| Crystal | Symmetry | Case | Method | Remark | Highest zone-center phonon frequency [cm-1] | measured |
|---|---|---|---|---|---|---|
| ScTi₃Ag₄ | I4mm | on the lattice of Zr3ScAg4 | DFT (r2SCAN) | without LO-TO splitting | 232 | - |
| AgBTe₂ | C2/m | - | hybrid DFT (HSE06) | without LO-TO splitting | 990 | - |
| Ba₂BiTaO₆ | C2/m | -2% uniaxial strain along [001] | DFT (r2SCAN) | without LO-TO splitting | 784 | - |
| Ra₂ZrSnO₆ | Fm3̄m | +2% biaxial strain in the (001) plane, other dimensions held | DFT (PBEsol) | without LO-TO splitting | 687 | - |
| B₄N₂PAs | P3m1 | at 3 GPa | GFN1-xTB (tight binding) | without LO-TO splitting | 981 | - |
| CuGa₃P₂Te₂ | P4̄m2 | - | MACE-MPA-0 (machine-learned potential) | without LO-TO splitting | 331 | - |
| NiCu₃ | Pmmm | - | PET-OMAD-S (machine-learned potential) | without LO-TO splitting | 269 | - |
| RhPdZnAl | P4mm | - | PET-OMat-S (machine-learned potential) | without LO-TO splitting | 313 | - |
| Ga₃AlP₃N | Pmm2 | - | GFN1-xTB (tight binding) | without LO-TO splitting | 397 | - |
| MgPt₅ | Cmmm | +0.75% uniaxial strain along [100] | EAM (force field) | without LO-TO splitting | 372 | - |
| YScCu₆ | P4/mmm | - | DFT (PBEsol) | without LO-TO splitting | 265 | - |
| K₂ScF₅ | P4/mmm | - | SG4 | without LO-TO splitting | 530 | - |
| ZrRuTe | F-43m | - | DFT (r2SCAN) | without LO-TO splitting | 210 | - |
| CrAl₄ | Im3̄m | - | HISS | without LO-TO splitting | 432 | - |
| Ag₂GeTe₂S | Cmc2₁ | - | rev-vdW-DF2 | without LO-TO splitting | 293 | - |
| ScSi₂NbO₈ | I4̄ | - | DFT (PBEsol) | without LO-TO splitting | 874 | - |
| MgNi₂Cu₃ | P6/mmm | - | hybrid DFT (HSE06) | without LO-TO splitting | 340 | - |
| ceria (CeO₂) | Fm3̄m | - | DFT (PBEsol) | without LO-TO splitting | 435 | highest zone-centre phonon = 465 cm⁻¹ (fluorite) |
| AuS₂ | Pa3̄ | - | DFT (PBEsol) | without LO-TO splitting | 509 | - |
| CsClF | I4/mmm | - | DFT (PBEsol) | without LO-TO splitting | 410 | - |
| BaBiO₂I | I4mm | +4.5% shear strain between [100] and [001] | DFT (r2SCAN) | without LO-TO splitting | 402 | - |
| Ta2CrCo | Fm-3m | - | MACE-MPA-0 (machine-learned potential) | without LO-TO splitting | 243 | - |
| Mg2PtO4 | Imma | - | DFT (r2SCAN) | without LO-TO splitting | 650 | - |
| PdSnSb₂ | Cmmm | - | hybrid DFT (HSE06) | without LO-TO splitting | 187 | - |
| Ag2ZnGa | Cmmm | - | hybrid DFT (HSE06) | doubtful: it relaxed to a cell whose proportions differ from the given one's by over 8%; without LO-TO splitting | 174 | - |
| TaTi₃C₂Si₂ | Pmm2 | - | SevenNet-l3i5 (machine-learned potential) | without LO-TO splitting | 656 | - |
| Ta₂Si | I4/mcm | -1.2% uniaxial strain along [100] | DFT (PBEsol) | without LO-TO splitting | 435 | - |
| SnSe | P3m1 | +1.2% biaxial strain in the (0001) plane | rVV10 | doubtful: it relaxed to a cell whose proportions differ from the given one's by over 8%; without LO-TO splitting | 159 | - |
| LaRhAs | I4₁md | -2.25% biaxial strain in the (001) plane | PET-OMat-S (machine-learned potential) | without LO-TO splitting | 225 | - |
| NaF | P6₃/mmc | - | DFT (PBEsol) | without LO-TO splitting | 296 | NaF (Fm-3m): highest zone-centre phonon = 250.5 cm⁻¹ |
| BiAsSe | C2/m | at 1.5 GPa | rVV10 | without LO-TO splitting | 202 | - |
| ScBS₃ | C2/m | - | DFT (r2SCAN) | without LO-TO splitting | 693 | - |